Simulation summary

We ran SevenNet-l3i5 (machine-learned potential) on WCrSi4 (C2/m) and found that its volume is 13.0 Å³ per atom.

When In3GaPSb3 (Pmm2) is calculated with r2SCAN, the volume is 31.1 Å³ per atom.

We ran PBE+D3(BJ) on TiSSe (R3m) and found that its volume is 19.7 Å³ per atom.

We ran PET-OMAD-S (machine-learned potential) on AuCu3-type YIn3 (Pm-3m, #221) and found that its volume is 23.8 Å³ per atom. As measured, it has a volume of 24.33 Å³/atom (diffraction).

When W3MoS5Se3 (Pm, #6) is calculated with GFN1-xTB (tight binding) (remark: doubtful: it relaxed to a cell whose proportions differ from the given one's by over 8%), the volume is 17.8 Å³ per atom.

When K3Mg2CdF9 (P-3m1, #164) is calculated with PET-MAD-S 1.6 (machine-learned potential), the volume is 13.8 Å³ per atom.

When MgZn5S2Se3Te (Pm, #6) is calculated with PBEsol, the volume is 22.8 Å³ per atom.

When Ba2ZnBiSb (Ima2, #46) is calculated with PBE, the volume is 37.8 Å³ per atom.

When Rb2SnBrCl5 (I4mm, #107) is calculated with PBEsol, the volume is 29.4 Å³ per atom.

We ran PET-OMat-S+D3(BJ) (machine-learned potential) on Al2PAs (Cm) and found that its volume is 21.5 Å³ per atom.

We ran revTPSS on RuRhAl2 (P4/mmm) and found that its volume is 13.2 Å³ per atom.

When SnGe (Pmma) is calculated with PBE+D3(BJ), the volume is 29.3 Å³ per atom.